Calculated properties

Am1 F6 Zr1 [Cmme] / HSE06 / calculated band-gap energy: 2.15 eV
Ba2MnScSe5 [Cmc21] / HSE06 / calculated band-gap energy: 0.00 eV
Cs3Sr2CeSe6 [C2/m] / HSE06 / calculated band-gap energy: 0.00 eV
Ni1 O22 Sr2 V11 [Pm] / HSE06 / calculated band-gap energy: 1.43 eV
La1 Rb1 Si1 Te4 [P2_1/m] / HSE06 / calculated band-gap energy: 1.61 eV
Pt1 S1 Sb1 [Pca2_1] / HSE06 / calculated band-gap energy: 0.00 eV; vs measured: Pt1 S1 Sb1 (P213): band gap 0 eV (a metal, no gap)
CaZnP14 [Pnma] / HSE06 / calculated band-gap energy: 1.90 eV
Cl2 I1 Na1 [R-3m] / HSE06 / calculated band-gap energy: 2.26 eV
Ca1 Cu2 S2 [P-3m1] / HSE06 / calculated band-gap energy: 2.42 eV
Br1 Cl5 Rb2 Sn1 [I4mm] / r²SCAN+rVV10 / calculated band-gap energy: 2.51 eV
As2 Ca1 Cu1 Y1 [P6_3mc] / HSE06 / calculated band-gap energy: 0.28 eV
Cu1 Mg1 O10 Si4 [P4/ncc] / HSE06 / calculated band-gap energy: 4.48 eV
F6 Hf1 K1 Li1 [P-31c] / HSE06 / calculated band-gap energy: 9.77 eV
Rb3NaCo2Br8 [P-3m1] / HSE06 / calculated band-gap energy: 4.12 eV
Ti3V2W(PO4)6 [R3] / r²SCAN+U / calculated band-gap energy: 0.95 eV
Mn1 Se6 Ti3 [R-3] / HSE06 / calculated band-gap energy: 0.56 eV